Simulation summary

orthorhombic AuC$_2$N$_3$ in No. 63, +2.4% biaxial strain in the (001) plane, other dimensions held | evGW@r2SCAN | theoretical band gap 4.95 eV
orthorhombic Si$_7$C in No. 38, +1.12% shear strain between [100] and [001] | SCAN+rVV10 | theoretical band gap 0.00 eV
HgGaAlTe2Se2 in C2 | r2SCAN | theoretical band gap 1.43 eV
tetragonal Ba$_2$KSbO in No. 123 | PBEsol0 | theoretical band gap 1.47 eV
monoclinic Zn$_2$Cd$_3$STe$_4$ in No. 8, -2.4% biaxial strain in the (010) plane | LDA | theoretical band gap 0.62 eV
trigonal AlScYN$_3$ in No. 156, +0.8% uniaxial strain along [1-100] | HSE06 | theoretical band gap 1.35 eV
cubic Co$_2$MnGe in No. 225, -0.8% uniaxial strain along [111] | rev-vdW-DF2+SOC | theoretical band gap 0.00 eV; vs experimental value: unstrained Co2MnGe (L21 Heusler, Fm-3m): band gap = 0 eV (metallic, no gap)
orthorhombic Cr$_3$V in No. 71 | r2SCAN | theoretical band gap 0.00 eV
tetragonal AlGa$_2$PSb$_2$ in No. 119, on the lattice of Ga2AlAsSb2 | HSE06 | theoretical band gap 0.00 eV
AgAl3As2Se2 in P-4m2 | HSE06 | theoretical band gap 2.09 eV
hexagonal ZnMgSSe in No. 186, at 1 GPa | LDA | theoretical band gap 2.01 eV
cubic AuPdRb$_2$F$_6$ in No. 225 | HSE06 | theoretical band gap 0.00 eV